optB88-vdW run on SbScSe2Te (R3m, rhombohedral), ultrathin sheet, 3L (remark: doubtful) finished: ionization energy = 6.48 eV
LDA run on W2S3Se (Cm), sheet, 2 layers (remark: doubtful) finished: electron affinity = 3.82 eV
r2SCAN run on TiCoGe (P-62m) finished: net moment = 0.13 μB/atom
PBEsol run on Ga4Sr(100) slab (I4/mmm, tetragonal), 6.6 Å thick film finished: mean distance to the nearest neighbour = 2.773 Å, distance between the film's outermost nuclei = 4.736 Å, shortest distance between two atoms = 2.607 Å
r2SCAN+D3(BJ) run on Mg2GaAl3O8 (R-3m), neutral Al vacancy, 28-atom cell finished: net spin moment of the cell = 3 μB, largest spin moment on one atom = 0.489 μB
rVV10 run on GeSbScTe4 (R3m, rhombohedral), substitutional Sn on the Sb site, 1 of 4 replaced finished: substitution energy = -0.63 eV
MACE-MPA-0+D3(BJ) (machine-learned potential) run on MgS (magnesium sulfide) (P63mc, hexagonal), neutral vacant Mg site (site 2 of 4), Mg-rich limit, 48-atom supercell finished: defect formation energy = 5.98 eV
MEAM (force field) run on Ni2Cu (P-3m1), (11-20) surface, 5.0 Å film finished: surface energy = 1.77 J/m2
PBE run on Ge3La3Sc (P-6m2, hexagonal) finished: volume = 28.9 Å³/atom
PBE run on CaMn2P2(11-20) slab (P-3m1, trigonal), 3.7 Å thick film finished: density of states within about 0.2 eV of the Fermi level = 0.567 states/eV per atom, spin polarisation near the Fermi level = -30.06 %, largest spin moment on one atom = 3.051 μB
PET-MAD-S 1.6 (machine-learned potential) run on CdHg2STe2 (P3m1, trigonal) finished: energy of formation = -0.35 eV/atom
PBEsol run on Pb3S2Se (P-1), neutral Se-on-Pb antisite (next to 5 S and 1 Se), 36-atom cell (remark: doubtful: the moment doesn't fit the electron count, so bands are partly filled on this k-mesh) finished: net spin moment of the cell = 0.667 μB, largest spin moment on one atom = 0.164 μB
r2SCAN run on ThSc (P4/mmm) finished: shear modulus (Hill average) = 30.11 GPa, Young's modulus (Hill average) = 76.27 GPa, Poisson's ratio (Hill average) = 0.267, longitudinal speed of sound in a polycrystal = 3.426 km/s, transverse speed of sound in a polycrystal = 1.933 km/s, elastic Debye temperature = 209.5 K
rSCAN run on ordered W0.5Mo0.5Te2 (Pmma, orthorhombic), ultrathin sheet, 1-layer-thick film (remark: doubtful: it includes the strain energy of another functional's geometry) finished: energy of formation = -0.20 eV/atom
PBE run on MnFeCo (Fmm2), (100) surface, 5.5 Å film finished: calculated band gap = 0.00 eV
SCAN run on CuTi, (100)-oriented film, ≈8 Å thick, Cu → Ag substitution at the outermost Cu sites finished: work function = 3.76 eV
LDA run on LaO8Ta2Y (P2, monoclinic) finished: energy of formation = -3.61 eV/atom
PBEsol run on ordered Ga0.6Al0.4N (Cm, monoclinic), neutral vacant N site (site 3 of 5), 30-site supercell (remark: doubtful: the moment doesn't fit the electron count, so bands are partly filled on this k-mesh) finished: net spin moment of the cell = 0.850 μB, largest spin moment on one atom = 0.031 μB
PBEsol run on CdMgO6Zn4 (Pmm2, orthorhombic), neutral vacant O site (next to 1 Cd and 3 Zn), 24-site supercell finished: mean outward shift of the defect site's first shell of neighbours = -0.174 Å, largest shift of a host atom = 0.439 Å
HSE06 run on AsBr2RbSn2 (P-6m2, hexagonal) finished: calculated gap between filled and empty levels = 0.072 eV
PBE run on FeB-type hafnium monosilicide finished: volume = 17.1 Å³/atom; vs observed: volume 16.97 Å³/atom (diffraction)
PBEsol run on RuO2 (ruthenium dioxide) (P42/mnm, tetragonal), substitutional N on the O site, 1 of 16 replaced finished: density of states within about 0.4 eV of the Fermi level = 0.637 states/eV per atom
PW91 run on Al4CoRhRu2 (Cmmm, orthorhombic) finished: density of states within about 0.4 eV of the Fermi level = 0.475 states/eV per atom
HSEsol run on GeSb2SeTe3 (R3m, rhombohedral), ultrathin sheet, 1-layer-thick film finished: calculated band gap = 0.38 eV
PBEsol run on Ga3PAsSb (P3m1), (11-20) surface, 6.1 Å film finished: ionization energy = 5.00 eV
LDA run on BN (boron nitride) (P-6m2, hexagonal), ultrathin sheet, 1-layer-thick film finished: cleavage energy = 0.17 J/m2
HSE06 run on Cl6Cs2GePb (Fm-3m, cubic) finished: calculated band gap = 1.92 eV
AM05 run on tausonite (strontium titanate), neutral Ti-on-Sr antisite, 40-atom host supercell, chemical potentials taken from the elemental phases (remark: doubtful: it includes the strain energy of another functional's geometry) finished: defect formation energy = 5.25 eV
r2SCAN+rVV10 run on SnHfSiO6 (P2) (remark: doubtful: it includes the strain energy of another functional's geometry) finished: energy of mixing from SnSi2O6 and SnHf2O6 in the C222 structure = -1.478 meV/atom
HSE06@PBE run on wurtzite AlP (P63mc), (11-20) surface, 7.7 Å film finished: electron affinity = 3.71 eV
HSE06 run on ordered MoS1.5Se0.5, ultrathin sheet finished: calculated widest gap near the Fermi level = 2.046 eV, calculated gap between filled and empty levels = 2.046 eV
PBE run on CuKS4Y2 (Cmcm, orthorhombic), substitutional Pb on the Cu site, 1 of 4 replaced (remark: doubtful: it includes the strain energy of another functional's geometry) finished: substitution energy = 3.08 eV